DFT results

At the r2SCAN+D3 level, CeRhIn5 (space group P4/mmm) shows an a of 4.658 Å and a lattice parameter c of 7.487 Å. Experiment gives CeRhIn5 (P4/mmm) a = 4.652, c = 7.544 Å (single crystal, single-crystal X-ray diffraction).